Calculated properties

When WGeSi in Cm (under uniaxial strain of +1% in the [010] direction) is calculated with GGA-PBEsol, the density of states within about 0.2 eV of the Fermi level is 0.145 states/eV per atom.
We ran WC on L12 TaIr₃ in Pm-3m (biaxial ε∥ = +2.25%, (001) plane) and found that its density of states within about 0.2 eV of the Fermi level is 0.399 states/eV per atom and its mean Fermi velocity is 5.806 10⁵ m/s.
When γ-silicon nitride is calculated with SevenNet-l3i5+D3(BJ) (machine-learned potential), the volume is 8.3 Å³/atom. In the lab, Si3N4 (P63/m) shows a volume of 10.39 Å³/atom (150 K, diffraction).
We ran PET-OMat-S (machine-learned potential) on CdHgS2 in P-4m2 and found that its volume is 26.6 Å³/atom.
We ran HSE06@PBE on In₂NBr in R3m and found that its calculated smallest direct gap is 1.365 eV.
When B20 MnSi in P213 (-1.2% uniaxial strain along [110]) is calculated with LDA, the net magnetic moment is 0.48 μB/atom. When unstrained MnSi (P213) is measured, the saturation moment per atom is 0.2 μB (magnetization measurement).
We ran PBE+U on CsNa₇Fe₂O₆ in C2/m and found that its lattice constant a is 11.13 Å, its lattice constant b is 4.430 Å, its lattice constant c is 11.03 Å and its β of the conventional cell is 90.30 °.
When GaAlSb2 in Cm is calculated with r²SCAN+D3(BJ), the mean electron effective mass is 0.11 m_e.
When SnSiGe₂ in Cm (biaxial ε∥ = -3%, (100) plane) is calculated with GGA-PBEsol, the volume is 23.8 Å³/atom.
We ran GGA-PBEsol on lutetium(III) oxide in P-3m1 and found that its static dielectric constant is 18.5. Experimentally, Lu2O3 (Ia-3) has a static permittivity of 12.9 (293 K, at 0.5 to 1.5 MHz).
We ran GGA-PBEsol on TiTa₂NbCo₈ in R3m (under uniaxial strain of +1.6% in the [0001] direction) and found that its volume is 12.2 Å³/atom.
We ran LDA on fluorite titania and found that its calculated smallest direct gap is 1.829 eV. Experimentally, TiO2 (anatase, I41/amd) has a smallest direct gap of 3.98 eV (experiment quoted from earlier work).
When ZrGeSi₂O₈ in Pm is calculated with GGA-PBE, the mean distance from the Zr site to its 6 nearest neighbours is 2.073 Å.
When In₂GaPAs₂ in Immm is calculated with LDA, the density of states within about 0.2 eV of the Fermi level is 0.530 states/eV per atom.
When zirconium mononitride in P6₃/mmc (starting from the P63/mmc structure) is calculated with GGA-PBEsol, the volume is 11.7 Å³/atom. In the lab, ZrN (Fm-3m) shows a volume of 11.99 Å³/atom (diffraction).
When β-tin in I4₁/amd (ε_biax = +2% in the (001) plane, all other strains zero) is calculated with PW91, the lowest optical phonon at the zone centre (negative if imaginary) is 42.03 cm⁻¹.